First-principles data

[PET-OMAD-S (machine-learned potential)] CaSc₂Si₂ (space group P4mm, tetragonal) (remark: without LO-TO splitting): highest phonon wavenumber at q = 0 (without LO–TO splitting) = 382 cm^-1
[MACE-MPA-0 (machine-learned potential)] In₆Te₇ (space group P2₁/m, monoclinic) (remark: without LO-TO splitting): highest phonon wavenumber at q = 0 (without LO–TO splitting) = 177 cm^-1
[GGA-PBE] HfW₃O₈ (space group C2/m, monoclinic) (remark: without LO-TO splitting): highest phonon wavenumber at q = 0 (without LO–TO splitting) = 705 cm^-1
[GGA-PBEsol] zirconium titanate (space group P4̄m2, tetragonal), 2.5 GPa (remark: without LO-TO splitting): highest phonon wavenumber at q = 0 (without LO–TO splitting) = 684 cm^-1; vs measured: ZrTiO4 (zirconium titanate, Zr/Ti disordered, Pbcn) at ambient pressure: highest zone-centre phonon = 790 cm⁻¹ (powder, Raman spectroscopy)
[MACE-MPA-0 (machine-learned potential)] Ni3Ag2Cu3In4 (space group P3m1) (remark: without LO-TO splitting): highest phonon wavenumber at q = 0 (without LO–TO splitting) = 198 cm^-1
[r2SCAN+D3(BJ)-ATM] WMoTe₄ (space group P6̄m2, hexagonal) (remark: without LO-TO splitting): highest phonon wavenumber at q = 0 (without LO–TO splitting) = 292 cm^-1
[GGA-PBEsol] Hf3ZrO8 (space group Pmm2), at 6 GPa (remark: without LO-TO splitting): highest phonon wavenumber at q = 0 (without LO–TO splitting) = 698 cm^-1
[MACE-MPA-0 (machine-learned potential)] GeSe, sheet (remark: doubtful: it relaxed to a cell whose proportions differ from the given one's by over 8%; without LO-TO splitting): highest phonon wavenumber at q = 0 (without LO–TO splitting) = 222 cm^-1